First-principles data

In3BN2Sb2 in Pm was studied in sX-LDA, where its calculated band gap equals 0.0 eV.
iron cobalt arsenide (Fe4CoAs4) in I4/m was studied in r²SCAN, where its calculated band gap equals 0.0 eV.
Experiment gives ScGe2 (Cmcm) a band gap of 0 eV (a metal, no gap). Within PBEsol, scandium germanide (ScGe2) in Cmcm is found to have a calculated band gap of 0.0 eV.
As measured, Ar (Fm-3m) has an optical gap of 12.06 eV (n=1 exciton in vacuum-ultraviolet absorption). Within DD-r2SCANH, fcc Ar in Fm-3m is found to have a calculated band gap of 14.5 eV.
Cd6Zn4SeSTe8 in P1 (ε_biax = -1% in the (001) plane) was studied in HSE06, where its calculated band gap equals 1.6 eV.
Within PBEsol, ScSbIn2O6 in R3 is found to have a calculated band gap of 1.4 eV.
zirconium hafnium platinum selenide (Zr2Hf2PtSe10) in P3m1 (+0.75% [11-20] uniaxial strain) was studied in HSE06, where its calculated band gap equals 0.7 eV.
the Lu-Sc-Cd compound Lu4ScCd5 in P4/mmm was studied in r²SCAN, where its calculated band gap equals 0.0 eV.
Experimentally, Ti4AlN3 (P63/mmc) has a band gap of 0 eV (a metal, no gap). titanium aluminum nitride (Ti4AlN3) in P6_3/mmc was studied in LDA, where its calculated band gap equals 0.0 eV.
Ti2NbN3 in Immm (-3% biaxial strain in the (010) plane) was studied in PBEsol, where its calculated band gap equals 0.0 eV.
Experimentally, Bi2Te2Se (R-3m) has a band gap of 0.3 eV (n-type). tetradymite-type Bi2Te2Se was studied in TM, where its calculated band gap equals 0.4 eV.
Within r²SCAN, NaLiZnO2 in P3m1 (-3.6% uniaxial strain along [0001]) is found to have a calculated band gap of 2.4 eV.
Within HSE06, Ba4SnGeBi4 in Cm (+2.4% biaxial strain in the (010) plane) is found to have a calculated band gap of 0.0 eV.
yttrium silver molybdenum oxide (YAgMo2O8) in P-3m1 was studied in DD-r2SCANH, where its calculated band gap equals 6.6 eV.
Within optB88-vdW, the Ni-Cu-Sn compound Ni5Cu2Sn in I4/mmm is found to have a calculated band gap of 0.0 eV.
As measured, unstrained LaAlO3 (R-3c) has a band gap of 5.6 eV (single crystal, optical measurement). Within HSE06, rhombohedral LaAlO3 in R-3c (+1% biaxial strain in the (10-10) plane) is found to have a calculated band gap of 5.3 eV.